Compound; Space group; Theory; Remark; Calculated Eg [eV]; measured
monoclinic Y₇As₃Se₆; #12; r2SCAN; -; 0.2; -
monoclinic GaSO₄F; #15; HSE06; -; 6.7; -
orthorhombic ordered Sn₀.₇₅Si₀.₂₅Se; #26; HSE06; -; 1.0; -
trigonal potassium aluminum tungsten oxide KAlW₂O₈; #164; DD-r2SCANH with spin-orbit coupling; -; 8.3; -
triclinic VO₄BFH; #2; r2SCAN+U+rVV10; -; 2.8; -
NdRuSi2; P21/m; r2SCAN; 4f levels left out; 0.0; -
monoclinic GaInZn₂As₂Te₂; #6; r2SCAN+rVV10; -; 0.9; -
tetragonal calcium vanadium oxide Ca₃V₂O₈; #98; HSE06; -; 4.8; Ca3V2O8 (R3c): band gap = 3.55 eV (powder, UV-vis diffuse reflectance)
monoclinic Sr₇Si₂₁N₃₂; #6; G0W0 with spin-orbit coupling; -; 3.8; -
tetragonal intermetallic CsAgSn; #129; r2SCAN+rVV10; -; 0.0; -
tetragonal copper beryllium indium telluride CuBe₂InTe₄; #121; HSE06+D3; -; 1.5; -
monoclinic CuLiSiS₃; #9; DD-r2SCANH with spin-orbit coupling; -; 3.4; -
triclinic PdMg₉Si₁₀P₂₀; #1; G0W0 with spin-orbit coupling; -; 1.2; -
AuZn7Al7SnP8S8; R3m; r2SCANh; -; 1.9; -
cubic zinc selenide Zn₂₇Se₂₆; #216; HSE06; -; 2.3; -
ZnGeO3; C2/c; HSEsol; -; 3.9; -
tetragonal Mo₇VGe₄Si₁₂; #123; r2SCAN; -; 0.0; -
triclinic Hf₃Zn₈Mg₂₄Li₄O₄₀; #1; HSE06; -; 5.1; -
tetragonal hafnium cobalt antimonide Hf₁₀CoSb₅; #97; r2SCAN; -; 0.0; -
NaBaSr4GeSe5; Amm2; HSE06; -; 2.0; -
Ag2ZnCl4; Fd-3m; HSE06; -; 3.5; -
tetragonal Ti₄Ge₄BiSb₃; #129; r2SCAN; -; 0.0; -
monoclinic tungsten rhenium oxide WReO₆; #5; r2SCAN; -; 0.4; -
trigonal magnesium vanadium oxide Mg₁₅V₂O₁₈; #162; HSE06; -; 3.0; -